Calculated properties

Within an independent-particle absorption spectrum (r2SCAN, shifted to G0W0's gap), Te2Se in C2 is found to have a linear absorption coefficient at a wavelength of 1064 nm of 3.36 per μm, an optical birefringence at 1064 nm of 1.419, a 1064 nm refractive index of 5.46 and a calculated absorption onset offset E_onset − Eg of 0.08 eV.
PbTeO3 in P21/m was studied in r2SCAN+rVV10, where its volume per atom equals 16.8 Å3/atom. Measurements on PbTeO3 (C2/c) find a volume of 17.79 Å³/atom (diffraction).
tetradymite-type Hf2PTe2 in R-3m was studied in DFT-r2SCAN, where its root mean square Fermi velocity equals 7.07 10⁵ m/s and its average in-plane plasma frequency (r2SCAN) equals 4.65 eV.
Within r2SCAN+rVV10, Sr3Nb2O7 in I4/mmm is found to have a transport spin polarization (negative if minority spins dominate) of 0.0 %, a root mean square Fermi velocity of 5.62 10⁵ m/s, a smallest principal plasma frequency of 0.77 eV, a ρλ product of 23.0 10⁻¹⁶ Ω m², a product of bulk resistivity and mean free path along the most favourable axis of 15.6 10⁻¹⁶ Ω m² and a ρ × λ (worst-case axis) of 407.2 10⁻¹⁶ Ω m².
Within DFT-HSE06, Mg3GaN3 in R3m is found to have a net magnetic moment μ of 0.00 Bohr magnetons per atom.
Within r2SCAN+rVV10, TlNbOBr4 in C2 (remark: or more) is found to have a largest principal value of the conduction-band effective mass tensor of 50 m_e.
Cs2MnBr6 in Fm-3m was studied in r2SCAN+U+rVV10, averaged at 300 K, where its average hole effective mass equals 1.65 m_e.
Within DFT-HSE06, PO2 in Fdd2 is found to have a volume per atom of 16.1 Å3/atom.
LuScAs2 in R-3m was studied in r2SCAN+rVV10, where its volume per atom equals 21.4 Å3/atom.
Li2GeSiO5 in Cm (gap: G0W0) was studied in the Bethe-Salpeter equation (on r2SCAN's bands), where its Eb^BSE (lowest singlet exciton) equals 1.298 eV, its E(first bright exciton) − E(S1) equals 0.000 meV, its energy of the first non-dark singlet exciton relative to the lowest singlet equals 0.000 meV, its total oscillator strength per unit volume of the lowest-energy bright exciton equals 0.53 per nm³, its oscillator strength of the first bright exciton along its strongest polarization direction equals 1.6 per nm³ and its exciton singlet–triplet splitting equals 510.1 meV.
CsAu2Zn2 in I4/mmm was studied in r2SCAN+rVV10, where its ΔEf equals -0.14 eV atom⁻¹.
Within DFT-r2SCAN, Rb2BiH in Pnma is found to have a calculated direct band gap of 0.97 eV.